First-principles data

Within r2SCAN+rVV10, NdSiBO5 (P31) is found to have a bulk elastic modulus of 167 GPa.
Y₂ScTe₄ (yttrium scandium telluride) (C2/m) was studied in PBEsol, where its bulk elastic modulus equals 44 GPa.
Within r2SCAN, WMoSi4 (P4/mmm) is found to have a bulk elastic modulus of 227 GPa.
MoMn3B4 (Pm) was studied in r2SCAN, where its bulk elastic modulus equals 243 GPa.
Within r2SCAN, ordered ScMg₀.₅Zn₁.₅ (P4/mmm) is found to have a bulk elastic modulus of 72 GPa.
Within r2SCAN, VCoB3 (Cmcm) is found to have a bulk elastic modulus of 306 GPa.
the Y-Pt-Sn compound YPt₂Sn (P6₃/mmc) was studied in r2SCAN, where its bulk elastic modulus equals 141 GPa.
edgarbaileyite (Hg₆Si₂O₇) was studied in r2SCAN, where its bulk elastic modulus equals 68 GPa.
Within PBEsol, Zr3InN (Pm-3m) is found to have a bulk elastic modulus of 151 GPa.
the Y-Au-Ga compound Y₃Au₄Ga₇ (Immm) was studied in r2SCAN, where its bulk elastic modulus equals 97 GPa.
ordered SrSe₀.₇₅S₀.₂₅ (R3̄m) was studied in r2SCAN+rVV10, where its bulk elastic modulus equals 48 GPa.
Within r2SCAN, M-GdNbO₄ is found to have a bulk elastic modulus of 144 GPa. When it is measured, the bulk modulus is 164 GPa (powder, high-pressure X-ray diffraction).
the Ba-Cd-Ga compound Ba₂CdGa₇ (P4̄m2) was studied in r2SCAN, where its bulk elastic modulus equals 52 GPa.
Mo₂GaC MAX phase was studied in r2SCAN, where its bulk elastic modulus equals 204 GPa.
Zr₈C₄N₃ (P4₃32) was studied in r2SCAN+rVV10, where its bulk elastic modulus equals 218 GPa.
Within r2SCAN+rVV10, antiperovskite Sr₃SbN (Pm3̄m) is found to have a bulk elastic modulus of 52 GPa.
Within r2SCAN, α-GaF₃ is found to have a bulk elastic modulus of 43 GPa. Measurements on it find a bulk modulus of 28 GPa (powder, angle-dispersive X-ray diffraction up to 10 GPa).
Ca2MgZn (Cmcm) was studied in r2SCAN, where its bulk elastic modulus equals 31 GPa.
Zr₂S (zirconium sulfide) (Pnnm) was studied in r2SCAN, where its bulk elastic modulus equals 136 GPa.
Hf₂AlN MAX phase (P6₃/mmc) was studied in r2SCAN, where its bulk elastic modulus equals 166 GPa.
Within r2SCAN, NdCoSi (P4/nmm) is found to have a bulk elastic modulus of 68 GPa.
Zr₄InC₃ (zirconium indium carbide) (P6₃/mmc) was studied in r2SCAN, where its bulk elastic modulus equals 160 GPa.
B2 GdAu was studied in r2SCAN, where its bulk elastic modulus equals 89 GPa.
CsDyCdTe3 (Cmcm) was studied in r2SCAN+rVV10, where its bulk elastic modulus equals 22 GPa.